r²SCAN gives RhPt₄B₃ [Cc] a Rh 4d projected DOS at the Fermi level (states/eV per Rh atom) of 0.56, a Pt 5d projected DOS at the Fermi level (states/eV per Pt atom) of 0.20 and a B 2p projected DOS at the Fermi level (states/eV per B atom) of 0.19. r2SCAN + spin-orbit coupling predicts that Co₃Rh [Pm-3m] has a net spin magnetization of 1.69 T. r²SCAN gives MoPd5Zn4 [P4/mmm] a D(EF) of 0.30 per eV per atom. r²SCAN predicts that YbAlPO [Pmc2₁] has an Al-site Vzz of 1.74 ×10²¹ V/m², an Al-site field-gradient asymmetry parameter of 0.38, a magnitude of CQ(Al) of 6.15 MHz, a max. NQR freq. (Al) of 1.80 MHz, a P-site Vzz of 3.97 ×10²¹ V/m² and a P-site field-gradient asymmetry parameter of 0.97. r2SCAN+rVV10 gives CaTe [Pm-3m] a mean Ca Bader volume of 15.3 Å³ and a mean Te Bader volume of 43.9 Å³. r2SCAN + spin-orbit coupling predicts that Sr2SiTe2Se2 [P21/m] has a valence-band spin-splitting energy of 0.00 meV, a valence-band spin-splitting constant of 0.00 eV Å, a conduction band spin-splitting energy of 0.00 meV and a spin-splitting parameter α of the conduction band of 0.00 eV Å. r2SCAN+rVV10 predicts that Sr8PdZn2 [C2/m] has a magnitude of CQ(Zn) of 11.8 MHz and a max. NQR freq. (Zn) of 3.23 MHz. r²SCAN gives PrV₂Al₂₀ [Fd-3m] a bulk modulus B0 of 99 GPa. r²SCAN gives Ba₂IrPdGe [P4/nmm] a R(450 nm) of 34 %, a R(550 nm) of 40 %, a R(633 nm) of 42 % and a R(650 nm) of 42 %. r2SCAN+rVV10 predicts that Sr₂GaSiP [P2₁/m] has a shear modulus of 24.0 GPa, a Young modulus of 60.4 GPa, a Poisson's ratio σ of 0.26, a mass density of 3.63 g/cm3, a bulk modulus B of 40.4 GPa and a universal anisotropy index A^U of 0.59. r²SCAN predicts that Cu₂ZnSiSe₂S₂ [Fmm2] has a shear modulus of 34.6 GPa, a Young modulus of 90.5 GPa, a Poisson's ratio σ of 0.31, a mass density of 4.73 g/cm3, a bulk modulus B of 79.0 GPa and a universal anisotropy index A^U of 0.74. r²SCAN gives Sn4P3 [R-3m] a maximum ρλ over the transport axes of 31.6 ×10⁻¹⁶ Ω m². r²SCAN predicts that Zr9W4Ni [P63/mmc] has a bandwidth of hyperbolic dispersion of 0.00 eV and an avg. Im ε_inter for λ from 800 to 2500 nm of 55. r²SCAN gives L12 TiPd₃ a bulk modulus B0 of 199 GPa. r²SCAN gives EuFe₂As₂ [I4/mmm] a maximum sphere-projected spin moment of 6.83 Bohr magnetons. Experiment gives it an ordered moment of 6.8 μB (for Eu, in the orthorhombic phase that it takes on cooling). r²SCAN predicts that Mg3PtAg [Cmcm] has an unscreened free-carrier plasma energy ħω_p of 6.66 eV, a minimum principal-axis bare plasma energy ħω_p,min of 5.93 eV, a lowest volume plasmon energy Ep of 8.34 eV, a LSPR quality factor −ε′/ε″ (λ = 633 nm) of 1.0, a percentage of solar radiation absorbed by an opaque slab of 23 % and a light transmittance τv of a 10 nm layer of 31 %.